Computed values

PET-MAD-S 1.6 (machine-learned potential) gives c-BN ([001] axis strained uniaxially by -1.2%) a ΔE vs. the undeformed cell of 1.670 meV atom⁻¹ and a uniaxial normal stress (compression negative) of -7.682 GPa.
r2SCAN+D3(BJ)-ATM predicts that Na3Ag2AuF6 (C2/m, No. 12) has a lowest q = 0 optical phonon frequency ν_opt (minus sign if imaginary) of 48.65 1/cm, a mean high-frequency relative permittivity of 3.272 and a long-wavelength refractive index n∞ averaged over polarisation directions of 1.809.
LDA gives RhPt (Pm-3m, No. 221) (remark: without LO-TO splitting) a highest Γ-point phonon frequency of 179 1/cm.
PBEsol gives ordered Sc0.25In0.25Al0.5N (R3m, No. 160) ((0001) in-plane biaxial strain of +1%) a ΔE vs. the undeformed cell of 3.091 meV atom⁻¹ and a mean in-plane stress (negative in compression) of 5.118 GPa.
vdW-DF-cx gives Hf3Ir6Zn2Ga (Immm, No. 71) a theoretical band gap of 0.00 eV.
r2SCAN predicts that wurtzite BeTe (P63mc) (at 4 GPa) (remark: without LO-TO splitting) has a highest Γ-point phonon frequency of 540 1/cm. In the lab, BeTe (F-43m) shows a highest zone-centre phonon of 461 cm⁻¹ (film, Raman scattering).
r2SCAN predicts that Nb4AlSiN2 (P-6m2, No. 187) has a theoretical density of 6.896 g/cm³, a mean NN distance of 2.336 Å, a unit-cell edge length a of 3.011 Å, a cell parameter along the c axis of 13.94 Å and a mean Nb-site bond distance (CN = 3) of 2.193 Å.
r2SCAN gives ordered Sn0.25Si0.75 (P3m1, No. 156) (external pressure of 2 GPa) a V/N of 22.9 Å³/atom.
r2SCAN gives AlS (Pnnm, No. 58) a theoretical density of 2.114 g/cm³, a mean NN distance of 2.295 Å, a unit-cell edge length a of 5.537 Å, a b lattice parameter of 9.232 Å, a cell parameter along the c axis of 3.628 Å and a mean Al-site bond distance (CN = 4) of 2.374 Å.
HSE06+D3 gives ClF (P21/c, No. 14) (external pressure of 3 GPa) a V/N of 17.0 Å³/atom.
TM predicts that Ba2IrO4 (I4/mmm, No. 139) ([110] axis strained uniaxially by -0.5%) has a DOS near EF (about ±0.2 eV) of 0.538 states/eV per atom, a ΔE vs. the undeformed cell of 0.244 meV atom⁻¹ and a uniaxial normal stress (compression negative) of -0.839 GPa.
PBEsol+SOC predicts that ReRhCoSi (F-43m, No. 216) has a DOS near EF (about ±0.2 eV) of 1.580 states/eV per atom, a maximum local spin moment of 1.092 μ_B and a maximum magnitude of the site-projected orbital moment of 0.103 μ_B.
PET-OMAD-S (machine-learned potential) gives GeSi5C6 (R3, No. 146) a ΔEf of -0.15 eV per atom.
Stillinger-Weber (force field) predicts that Zn3Se2Te (C222, No. 21) has a bulk modulus B0 of 73 GPa.
rVV10 gives Cs2AgGaCl6 (Fm-3m, No. 225) a V/N of 27.3 Å³/atom.
r2SCAN predicts that ordered BeSe0.5S0.5 (Imma, No. 74) has a CBM effective mass of 0.49 m₀.